Computed values

rhombohedral ordered In0.6Ga0.4P0.8Sb0.2 (No. 160), (0001)-plane biaxial strain: -0.8%; PET-OMAD-S (machine-learned potential); E_strain: 1.116 meV per atom; mean in-plane normal stress in the tension-positive convention: -0.937 GPa
orthorhombic Mg-Cu-Al compound MgCuAl (No. 74), under an applied pressure of 10 GPa; DFT-HSE06; minimum optical phonon frequency ω_min at the Γ point (imaginary modes negative): 115.8 cm^-1
hexagonal caesium bromide (No. 194), wurtzite input cell; DFT-r2SCAN; ΔE relative to the CsCl-type structure: 64.86 meV per atom
orthorhombic Ga3AlBP5 (No. 44); DFT-PBEsol; V/N: 18.3 Å³/atom
monoclinic Hf2ZrSSe5 (No. 8), (001)-plane biaxial strain: -1%; MACE-MPA-0+D3(BJ) (machine-learned potential); E_strain: 2.032 meV per atom; mean in-plane normal stress in the tension-positive convention: -1.414 GPa
hexagonal Cr-Rh compound CrRh2 (No. 194); DFT-r2SCAN; unit-cell edge length a: 2.652 angstrom; c-axis length: 12.82 angstrom; D_calc: 10.97 g cm⁻³; avg. NN distance rNN: 2.521 angstrom; shortest Cr–neighbor distance in the first coordination shell: 2.521 angstrom; d_max from Cr to its first coordination shell: 2.652 angstrom
orthorhombic LaNiIn2Si (lanthanum nickel indium silicide) (No. 44); DFT-r2SCAN; D_calc: 7.081 g cm⁻³; avg. NN distance rNN: 2.665 angstrom; unit-cell edge length a: 4.227 angstrom; lattice parameter b: 4.375 angstrom; c-axis length: 11.54 angstrom; ⟨d⟩ from the Ni site to its 10 NNs: 2.921 angstrom
tetragonal Hf4CN2 (No. 119); DFT-PBEsol; c33: 442.9 GPa; c44: 120.5 GPa; Poisson's ratio (Voigt–Reuss–Hill average): 0.288; polycrystalline longitudinal elastic wave velocity vl: 5.320 km/s; isotropic aggregate VS: 2.903 km/s; θD from the mean sound velocity: 406.7 K
hexagonal ordered SrAgP0.5As0.5 (No. 187), under an applied pressure of 4 GPa; PET-MAD-S 1.6+D3(BJ) (machine-learned potential); minimum optical phonon frequency ω_min at the Γ point (imaginary modes negative): 59.07 cm^-1
orthorhombic LuCoC2 (lutetium cobalt carbide) (No. 38); DFT-HSE06; minimum optical phonon frequency ω_min at the Γ point (imaginary modes negative): 163.7 cm^-1
monoclinic Ag2CdSnSTe3 (No. 8); DFT-r2SCAN; V/N: 31.3 Å³/atom
orthorhombic Au-Pd-Al compound AuPd2Al4 (No. 65); optB88-vdW; V/N: 16.6 Å³/atom
tetragonal Mn-Fe-Ni compound MnFe2Ni (No. 139), (001)-plane biaxial strain: +1%; MEAM (force field); minimum optical phonon frequency ω_min at the Γ point (imaginary modes negative): 170.4 cm^-1
CdBe3S3Se (Pmm2), +3% uniaxial strain along [100], other dimensions held; DFT-r2SCAN; minimum optical phonon frequency ω_min at the Γ point (imaginary modes negative): 69.27 cm^-1
trigonal NbVN2 (niobium vanadium nitride) (No. 156), keeping the NbAlN2 lattice; DFT-PBEsol; bulk resistivity at room temperature: 97.1 μΩ·cm
LaInSe2 (R3m); DFT-PBEsol; heat of formation: -1.28 eV per atom
ScZr3 (P4/mmm), on the lattice of YZr3; r2SCAN-L; density of states within about 0.2 eV of the Fermi energy: 1.527 states/eV per atom; average vF: 2.154 10⁵ m/s
monoclinic ordered MoSi0.5Ge1.5 (No. 8); DFT-r2SCAN; V/N: 14.6 Å³/atom
tetragonal Ag2ZnTiTe4 (silver zinc titanium telluride) (No. 82); PBEsol+DMFT; largest lasting magnetic moment of any d shell in the paramagnetic regime: 0.000 μB; largest equal-time local magnetic moment of any d shell: 1.549 μB
monoclinic TiMo2CN2 (No. 8); DFT-PBEsol; V/N: 9.8 Å³/atom
MgRh6Si4 (P-6m2); vdW-DF-cx; density of states within about 0.4 eV of the Fermi energy: 0.386 states/eV per atom
hexagonal Ba2PdAuP2 (barium palladium gold phosphide) (No. 187), under an applied pressure of 4 GPa; DFT-r2SCAN; minimum optical phonon frequency ω_min at the Γ point (imaginary modes negative): 68.51 cm^-1
monoclinic BiSb3Se6 (No. 6); r2SCAN+D3(BJ); V/N: 27.7 Å³/atom
Ca3LaFe4C4 (I4mm), -1.5% biaxial strain in the (100) plane; PBEsol+DMFT; largest lasting magnetic moment of any d shell in the paramagnetic regime: 0.202 μB; largest equal-time local magnetic moment of any d shell: 1.698 μB; quasi-particle mass in units of the bare band mass: 1.186
ZrPd2O6 (P-31m), +1% uniaxial strain along [1-100]; DFT-r2SCAN; calculated lowest direct band-gap energy E_dir: 1.492 eV
tetragonal indium(III) arsenate (No. 141); DFT-r2SCAN; D_calc: 5.772 g cm⁻³; avg. NN distance rNN: 1.782 angstrom; unit-cell edge length a: 6.847 angstrom; c-axis length: 6.227 angstrom
zircon (ZrSiO4); HSEsol; V/N: 10.7 Å³/atom [observed: volume = 10.91 Å³/atom (diffraction)]
orthorhombic SrSnSSe (No. 25); PET-OMat-S (machine-learned potential); V/N: 29.0 Å³/atom
trigonal ordered In0.25Ga0.75P0.5As0.5 (No. 156); DFT-PBEsol (remark: without LO-TO splitting); highest-frequency Γ mode without LO–TO splitting: 358 cm^-1
hexagonal Rh2Sb (rhodium antimonide) (No. 194); DFT-r2SCAN; heat of formation: -0.06 eV per atom
orthorhombic SnClI (No. 62); r2SCAN+rVV10; calculated lowest direct band-gap energy E_dir: 2.747 eV
B19 TiPt (No. 51), +4.5% strain applied along the [001] axis; DFT-r2SCAN (remark: without LO-TO splitting); highest-frequency Γ mode without LO–TO splitting: 259 cm^-1